Formula  Space group  Case  Theory  Remark  Result  measured
BaH2TeO2F4  No. 31  Bi_Te, 1/4 substitution  RS-DDH  -  calculated maximum bandgap in the neighbourhood of the Fermi energy 4.499 eV; calculated E_gap (HOMO-LUMO) 3.310 eV; total spin moment per cell 1 μB; largest on-site spin moment 0.176 μB  undoped BaH2TeO2F4 (Pmn21): optical gap = 5.9 eV
Li2ThAs2  P-3m1  Te substituting for As, 1 in 18  HSE06  -  calculated maximum bandgap in the neighbourhood of the Fermi energy 1.419 eV; calculated E_gap (HOMO-LUMO) 0.000 eV  -
cadmium zinc oxide CdZn3O4  No. 166  Al_Zn (site 2 of 2), 8.33% Al substitution  HSE06  -  calculated maximum bandgap in the neighbourhood of the Fermi energy 1.524 eV; calculated E_gap (HOMO-LUMO) 0.000 eV  CdZn3O4 (alloy, P63mc): band gap = 2.46 eV (film, near-band-edge luminescence)
W2S3Se  No. 1  P_S (site 2 of 3), 1/18 substitution  LDA  -  calculated maximum bandgap in the neighbourhood of the Fermi energy 0.844 eV; calculated E_gap (HOMO-LUMO) 0.000 eV  -
HfTi2SiO8  No. 3  -  HSE06  -  calculated maximum bandgap in the neighbourhood of the Fermi energy 4.187 eV; calculated E_gap (HOMO-LUMO) 4.187 eV  -
chalcopyrite ZnSiAs2  No. 122  Hf_Zn, 10% Hf substitution  BEEF-vdW  -  calculated maximum bandgap in the neighbourhood of the Fermi energy 0.849 eV; calculated E_gap (HOMO-LUMO) 0.000 eV  undoped ZnSiAs2 (I-42d): band gap = 1.7 eV
zinc-blende ZnS  F-43m  -  LDA  -  calculated maximum bandgap in the neighbourhood of the Fermi energy 1.895 eV; calculated E_gap (HOMO-LUMO) 1.895 eV  band gap = 3.6 eV (β, 0 K)
gallium aluminum phosphide GaAl2P3  No. 156  -  r²SCAN  -  calculated maximum bandgap in the neighbourhood of the Fermi energy 1.949 eV; calculated E_gap (HOMO-LUMO) 1.949 eV  -
In3Ga5As7Sb  P1  Al substituting for Ga (site 2 of 5), 1 in 10  HSE06  -  calculated maximum bandgap in the neighbourhood of the Fermi energy 0.314 eV; calculated E_gap (HOMO-LUMO) 0.314 eV  -
barium strontium tin selenide BaSrSn2Se4  No. 10  Ge_Sn (site 1 of 2), 1/8 substitution  DD-r2SCANH  -  calculated maximum bandgap in the neighbourhood of the Fermi energy 1.846 eV; calculated E_gap (HOMO-LUMO) 1.846 eV  -
KInP2S7  No. 5  Si_P, 1/6 substitution  HSE06  -  calculated maximum bandgap in the neighbourhood of the Fermi energy 2.944 eV; calculated E_gap (HOMO-LUMO) 0.000 eV  -
Pb7SSe2Te4  P1  neutral Pb interstitial, 28-atom cell  HSE06  -  calculated maximum bandgap in the neighbourhood of the Fermi energy 0.244 eV; calculated E_gap (HOMO-LUMO) 0.239 eV  -
Sr2CdAsSb  No. 36  -  HSE06  -  calculated maximum bandgap in the neighbourhood of the Fermi energy 0.947 eV; calculated E_gap (HOMO-LUMO) 0.947 eV  -
β-cristobalite SiO2  No. 122  Ir_Si, 1/16 substitution  GW (G0W0 from r2SCAN)  doubtful  calculated maximum bandgap in the neighbourhood of the Fermi energy 4.431 eV  undoped SiO2 (phase not stated): band gap = 9.0 eV (300 K)
MgCd5Se2Te4  No. 156  Sb_Te (site 3 of 4), 1/12 substitution  HSE06  doubtful: the run may have ended in a false, metastable or unconverged electronic or spin state  calculated maximum bandgap in the neighbourhood of the Fermi energy 1.034 eV; total spin moment per cell 0.000 μB; largest on-site spin moment 0.000 μB  -
rubidium potassium sodium arsenide RbK3Na2As2  No. 156  -  HSE06  -  calculated maximum bandgap in the neighbourhood of the Fermi energy 0.715 eV; calculated E_gap (HOMO-LUMO) 0.715 eV  -